DFT results

With GGA-PBEsol, we obtain for Sr4ZnO5 (I4) (remark: without LO-TO splitting) a highest phonon wavenumber at q = 0 (without LO–TO splitting) of 415 cm⁻¹.

Calculations on InAlN2 (R-3m) with GGA-PBEsol (remark: without LO-TO splitting) yield a highest phonon wavenumber at q = 0 (without LO–TO splitting) of 608 cm⁻¹.

With r2SCAN+rVV10, we obtain for MoZrS3Te (P3m1, #156) (remark: without LO-TO splitting) a highest phonon wavenumber at q = 0 (without LO–TO splitting) of 366 cm⁻¹.

With PET-OMAD-S (machine-learned potential), we obtain for Zn4MgSSe4 (R3m, #160) (remark: without LO-TO splitting) a highest phonon wavenumber at q = 0 (without LO–TO splitting) of 337 cm⁻¹.

Experimentally, unstrained BaO (Fm-3m) has a highest zone-centre phonon of 146 cm⁻¹ (infrared TO mode). Calculations on rocksalt BaO (under biaxial strain of +1.2% in the (001) plane) with DFT-LDA (remark: without LO-TO splitting) yield a highest phonon wavenumber at q = 0 (without LO–TO splitting) of 139 cm⁻¹.

Calculations on MgCdPd3Si (R3m) (+1.6% uniaxial strain along [1-100], other dimensions held) with GGA-PBEsol (remark: without LO-TO splitting) yield a highest phonon wavenumber at q = 0 (without LO–TO splitting) of 356 cm⁻¹.

Calculations on ScLiSe2 (R-3m, #166) with GGA-PBEsol (remark: without LO-TO splitting) yield a highest phonon wavenumber at q = 0 (without LO–TO splitting) of 313 cm⁻¹.

Calculations on AuV (P4/nmm, #129) (under 16 GPa pressure) with GGA-PBEsol (remark: without LO-TO splitting) yield a highest phonon wavenumber at q = 0 (without LO–TO splitting) of 248 cm⁻¹.

With GGA-PBEsol, we obtain for K3Rb5S4 (Pm, #6) (remark: without LO-TO splitting) a highest phonon wavenumber at q = 0 (without LO–TO splitting) of 195 cm⁻¹.

Calculations on Nb3AlC (Pm-3m) with N12 (remark: without LO-TO splitting) yield a highest phonon wavenumber at q = 0 (without LO–TO splitting) of 729 cm⁻¹.

Calculations on AgK4RbSb2 (R-3m, #166) with HSE (remark: without LO-TO splitting) yield a highest phonon wavenumber at q = 0 (without LO–TO splitting) of 182 cm⁻¹.

Calculations on Al2B3As3Sb2 (Imm2, #44) (under 16 GPa pressure) with MACE-MPA-0 (machine-learned potential) (remark: doubtful: it relaxed to a cell whose proportions differ from the given one's by over 8%; without LO-TO splitting) yield a highest phonon wavenumber at q = 0 (without LO–TO splitting) of 606 cm⁻¹.

With rVV10, we obtain for SbBr3 (P-1, #2) (remark: without LO-TO splitting) a highest phonon wavenumber at q = 0 (without LO–TO splitting) of 187 cm⁻¹.

With GGA-PBEsol, we obtain for Cu2RbCs3P2 (Pm, #6) (-3.6% biaxial strain in (100), no Poisson relaxation) (remark: without LO-TO splitting) a highest phonon wavenumber at q = 0 (without LO–TO splitting) of 362 cm⁻¹.

Calculations on Mo2NbTa3 (P4/mmm, #123) with GGA-PBEsol (remark: without LO-TO splitting) yield a highest phonon wavenumber at q = 0 (without LO–TO splitting) of 224 cm⁻¹.

Measurements on Si0.5Ge0.5 (diamond-type random alloy, Fd-3m) find a highest zone-centre phonon of 490 cm⁻¹ (film, 300 K, Raman scattering). With r²SCAN, we obtain for SiGe (Amm2, #38) (sheared by +1.5% between the [100] and [001] axes) (remark: without LO-TO splitting) a highest phonon wavenumber at q = 0 (without LO–TO splitting) of 480 cm⁻¹.

Calculations on CuIr (Pm-3m, #221) with HSE12 (remark: without LO-TO splitting) yield a highest phonon wavenumber at q = 0 (without LO–TO splitting) of 259 cm⁻¹.

With GGA-PBEsol, we obtain for AlMn2Si2 (P-3m1, #164) (remark: not the ground state; without LO-TO splitting) a highest phonon wavenumber at q = 0 (without LO–TO splitting) of 454 cm⁻¹.

With HSE, we obtain for Hf3ZrSn2 (P-4m2) (remark: without LO-TO splitting) a highest phonon wavenumber at q = 0 (without LO–TO splitting) of 236 cm⁻¹.

Calculations on ZrAlGe (P-62m) with GGA-PBEsol (remark: without LO-TO splitting) yield a highest phonon wavenumber at q = 0 (without LO–TO splitting) of 301 cm⁻¹.

Calculations on InNbHf2C (P4/mmm, #123) with SG4 (remark: without LO-TO splitting) yield a highest phonon wavenumber at q = 0 (without LO–TO splitting) of 664 cm⁻¹.

With r²SCAN, we obtain for Fe5Hf (Cmmm, #65) (remark: without LO-TO splitting) a highest phonon wavenumber at q = 0 (without LO–TO splitting) of 265 cm⁻¹.

Calculations on TiCa6S8 (Fm-3m, #225) with GGA-PBEsol (remark: without LO-TO splitting) yield a highest phonon wavenumber at q = 0 (without LO–TO splitting) of 290 cm⁻¹.

As measured, unstrained MoS2 (P63/mmc) has a highest zone-centre phonon of 470 cm⁻¹ (300 K, infrared reflectivity). Calculations on 3R-MoS2 (-2% uniaxial strain parallel to [1-100]) with DFT-LDA (remark: without LO-TO splitting) yield a highest phonon wavenumber at q = 0 (without LO–TO splitting) of 475 cm⁻¹.